Simulation summary

Compound & Symmetry & observed & Theory & Remark & Cell volume per atom [A^3/atom] \\
\hline
ordered Sn₀.₂₅Si₀.₇₅C & P4̄3m & - & r2SCAN & - & 11.6 \\
thorium oxide sulfide (ThOS) & P4/nmm & volume = 17.66 Å³/atom (diffraction) & SevenNet-0 (machine-learned potential) & - & 18.0 \\
Bi₄Se₃SI₄ & Pm & - & AM05 & doubtful: it relaxed to a cell whose proportions differ from the given one's by over 8% & 35.6 \\
Al₆As₅P & P31m & - & PET-OMat-S (machine-learned potential) & - & 23.1 \\
GaMgN & P4/nmm & - & PBEsol & - & 12.5 \\
Cr₂MoSi₆ & C222 & - & PBE & - & 12.5 \\
vacancy-ordered double perovskite Rb2TeBr6 & Fm-3m & - & PET-OMAD-S (machine-learned potential) & - & 34.3 \\
Na3LiC4 & Pmm2 & - & MACE-MPA-0+D3(BJ) (machine-learned potential) & - & 15.9 \\
Al₃PAs₂ & Imm2 & - & GFN1-xTB (tight binding) & - & 21.5 \\
AlInAsSb & R3m & - & PET-OMat-S (machine-learned potential) & - & 29.8 \\
ordered AlAs₀.₅Sb₀.₅ & Cm & - & PET-MAD-S 1.6 (machine-learned potential) & - & 26.1 \\
O1-cobalt(IV) oxide & - & CoO2 (Cm): volume = 10.12 Å³/atom (diffraction) & r2SCAN+D3(BJ) & - & 9.6 \\
CoFe₄ & I4/m & - & PBE & - & 11.6 \\
Zn₆Cd₂SeS₅Te₂ & Cmm2 & - & Stillinger-Weber (force field) & - & 23.6 \\
SnC2Si9 & P3 & - & PBE & - & 17.4 \\
WNbS₄ & Pmma & - & optB88-vdW & - & 19.2 \\
cubic perovskite caesium lead bromide & - & volume = 40.45 Å³/atom (diffraction) & MACE-MPA-0 (machine-learned potential) & - & 43.5 \\
Sn₂PbZn₃As₅P & I2₁2₁2₁ & - & PET-MAD-S 1.6 (machine-learned potential) & - & 25.3 \\
TaAsO₅ & C2/c & - & PET-OMat-S (machine-learned potential) & - & 14.5 \\
Mg6ZnCd3O10 & Pm & - & PBE & - & 10.8 \\
ordered InTe₀.₅Se₀.₅ & R3m & - & MACE-MPA-0+D3(BJ) (machine-learned potential) & - & 32.6 \\
LuSi2NbO8 & I-4m2 & - & PBE & - & 11.1 \\
Zn3MoN4 & Pmn21 & volume = 12.33 Å³/atom (295 K, diffraction) & rev-vdW-DF2 & - & 12.4 \\
rutile hafnium(IV) oxide & - & HfO2 (P21/c): volume = 11.53 Å³/atom (diffraction) & PBEsol & - & 12.5 \\